Calculated properties

DFT-PBEsol predicts that PbSrSbBr in R3m, rhombohedral has a theoretical band gap Eg of 1.09 eV.
DFT-r2SCAN gives Hf₂TiFe₄Ge₄ in Immm, orthorhombic (remark: doubtful) an average volume per atom of 15.1 Å^3/atom.
DFT-PBEsol gives Hg3Zn2S5 in I-4m2 (+0.5% uniaxial strain along [001]) a strain energy of 0.067 meV/atom and a uniaxial tensile stress (negative in compression) of 0.184 GPa.
rSCAN gives RbHg₂ScTe₄ in I222, orthorhombic a conduction-band effective mass of 0.58 m_e.
DFT-r2SCAN gives MgPb₄S₅ in R3̄m, rhombohedral (uniaxial strain ε = -1% along [112̄0]) a theoretical Eg^dir of 0.942 eV.
DFT-HSE06 predicts that Ti₂Ag₃ in I4/mmm, tetragonal (under 10 GPa) has an average volume per atom of 16.1 Å^3/atom.
DFT-r2SCAN predicts that Tl₅Sn₃ in P4/mmm, tetragonal has a formation enthalpy of 0.08 eV per atom.
HSE12 gives MgIn₂SiN₄ in I4̄2m, tetragonal a theoretical band gap Eg of 2.88 eV.
DFT-HSE06 predicts that Au₅Bi in P2/m, monoclinic (remark: doubtful: it relaxed to a cell whose proportions differ from the given one's by over 8%) has a lowest zone-center optical phonon frequency (negative if imaginary) of 33.03 1/cm.
DFT-r2SCAN gives 6H-ZnS in P6₃mc, hexagonal an average volume per atom of 19.6 Å^3/atom. When ZnS (4-layer polytype, P63mc) is measured, the volume is 19.81 Å³/atom (diffraction).
DFT-r2SCAN predicts that RuPt₄Ni₃Si₄ in Pm, monoclinic has an average Ru-site bond length (5 nearest neighbors) of 2.503 Å.
PET-OMAD-S (machine-learned potential) gives Be₃Zn₃Se₄Te₂ in P3m1, trigonal a bulk modulus K of 62 GPa.
r2SCAN+rVV10 gives YCo₂Ge₂ in I4/mmm, tetragonal a formation enthalpy of -0.59 eV per atom.
DFT-r2SCAN gives Nb₂CrFe₃ in P6₃/mmc, hexagonal (remark: doubtful) a DOS near EF (about ±0.4 eV) of 0.964 states/eV per atom, a spin polarisation in the vicinity of the Fermi level of -0.63 % and a maximum atom-resolved spin moment of 2.451 μB.
BLYP predicts that Ti₂Cu₃Al in Cmmm, orthorhombic has a DOS near EF (about ±0.2 eV) of 0.740 states/eV per atom, a spin polarisation in the vicinity of the Fermi level of 7.54 % and a maximum atom-resolved spin moment of 0.581 μB.
DFT-PBEsol predicts that MoAlO₂ in R3̄m, rhombohedral (under 16 GPa) has an average volume per atom of 10.2 Å^3/atom.